Compound & Space group & System & Functional & Remark & Result & expt. \\
\hline
rhombohedral tetraboron carbide & - & - & r²SCAN & - & shear modulus 189 GPa; E-modulus 446 GPa & shear modulus 193 GPa (polycrystal, 295 K, ultrasonic pulse-echo overlap), Young's modulus 450 GPa (technical ceramic) \\
BaPbI4 & C2/m & - & HSE & - & theoretical smallest direct band-gap energy E_g,dir 3.55 eV & - \\
Ta₃N & R-3m & - & r²SCAN & - & mass per unit volume 15.62 g/cc; cohesive energy per atom 7.83 eV atom⁻¹; density of states at the Fermi energy 0.317 per eV per atom & - \\
LiSb₃O₄I₂ & Amm2 & - & r2SCAN+rVV10 & - & mass per unit volume 6.03 g/cc; signed distance to the hull of all other phases (positive above) 31 meV atom⁻¹; cohesive energy per atom 3.72 eV atom⁻¹ & - \\
U₂CoAl₄Ge₂ & I4/mmm & neutral Co vacancy (V_Co), in the cobalt-rich limit & r²SCAN & - & formation enthalpy 3.00 eV & - \\
Na₃Ca₂SbS₆ & C2/m & - & HSE & - & theoretical smallest direct band-gap energy E_g,dir 1.93 eV; theoretical E_gap with SO coupling 1.90 eV & - \\
Ti₄VO₈ & P1 & (10-1) slab & r2SCAN+U & with the H2O split & adsorption energy E_ads of H₂O on a surface metal or metalloid cation -2.21 eV; cation-site adsorption energy of CO relative to that of H₂O 0.92 eV & - \\
AgHC₂O₂ & P2₁/c & - & HSE & - & theoretical band gap 2.84 eV & - \\
HgZn₇Ge₈Te₈O₄₈ & P312 & - & r2SCANh & - & theoretical E_gap with SO coupling 3.24 eV; mass per unit volume 6.42 g/cc; signed distance to the hull of all other phases (positive above) 15 meV atom⁻¹ & - \\
Cd₂₄Be₇CrSe₃₂ & P-43m & - & r2SCAN+rVV10 & the magnetic order is undecided & net magnetization 0.06 μB per atom & - \\
CTe₂ (carbon ditelluride) & I-42d & - & r2SCAN+rVV10 & - & mass per unit volume 6.02 g/cc; cohesive energy per atom 3.30 eV atom⁻¹; density of states at the Fermi energy 0.063 per eV per atom & - \\
Sr2IrO5 & Pnma & (102) surface & r²SCAN & - & surface energy σ 0.87 J/m^2 & - \\
Y₂Ta₃Ge₄ & Pnma & - & r²SCAN & - & bulk modulus K 143 GPa & - \\
Ba₃CuGa₂ & C2/c & - & r²SCAN & - & mean atomic volume 33.3 Å³ per atom & - \\
Al₄C₂SeS & I-4 & - & derived from HSE06, and from the study of doping limits (r2SCAN, against HSE06's band edges) & - & width of the Fermi-level window between the doping limits 2.04 eV & - \\
KMgSb & P4/nmm & (001) slab & r²SCAN & - & surface energy σ 0.15 J/m^2 & - \\